When sulphur (S) (C2221, orthorhombic) is calculated with rVV10, the volume is 24.6 Å³/atom. In experiments on S (Fddd), the volume is 25.78 Å³/atom (diffraction).
When intermetallic Hf3Ru2Cu (P4/mmm, tetragonal) is calculated with r2SCAN meta-GGA, the resistivity from phonons at 300 K (along c) is 36.30 μΩ cm and the electrons' mean free path at 300 K is 8.632 nm.
When V3Ag2 (Fmmm) is calculated with DFT-LDA, the density of states within about 0.4 eV of the Fermi level is 0.838 states/eV per atom.
When intermetallic PdPtAgZn (I4/mmm, tetragonal) is calculated with DFT-LDA, the density of states within about 0.2 eV of the Fermi level is 0.342 states/eV per atom.
We ran r2SCAN meta-GGA on intermetallic La2PtGa (Amm2, orthorhombic) (remark: without LO-TO splitting) and found that its highest zone-center phonon is 154 cm-1.
When BaSrAs2 (barium strontium arsenide) (P-6m2, hexagonal) is calculated with RPA@r²SCAN, the formation energy is -1.24 eV/atom.
We ran MACE-MPA-0 (machine-learned potential) on tetragonal molybdenum monoboride and found that its volume is 10.4 Å³/atom. As measured, MoB (I41/amd) has a volume of 10.23 Å³/atom (diffraction).
When cubic inverse perovskite Ca3GeO (uniaxial strain ∥ [001]: +0.75%) is calculated with DFT (PBEsol), the volume is 20.4 Å³/atom. Measurements on unstrained Ca3GeO (Pm-3m) find a volume of 21.14 Å³/atom (diffraction).
When BSe (R-3m) (-2% biaxial strain in the (0001) plane) is calculated with r²SCAN+D3(BJ), the energy relative to the unstrained cell is 12.38 meV/atom and the mean in-plane stress, positive in tension is -6.333 GPa.
When Ga3AlSbP3 (Pm, monoclinic) is calculated with r2SCAN meta-GGA, the lowest optical phonon at the zone centre (negative if imaginary) is 50.93 cm⁻¹.
We ran PET-OMat-S (machine-learned potential) on NiCu2Si (nickel copper silicide) (I-4m2, tetragonal) and found that its lowest optical phonon at the zone centre (negative if imaginary) is 133.3 cm⁻¹.
We ran HISS on Al2In2PAsSb2 (Fmm2, orthorhombic) and found that its volume is 27.5 Å³/atom.